According to DFT-r2SCAN, the PtCoSi₂(100) surface (Pmn2₁) (10.3 Å film) has a DOS within ~0.2 eV of E_F of 0.340 states/eV per atom. According to HSE06@PBE, AlGaO₃ (R3̄) has a theoretical band gap E_g of 5.86 eV. In experiments on AlGaO3 (alloy, R-3c), the band gap is 6.45 eV (film, XPS energy-loss onset).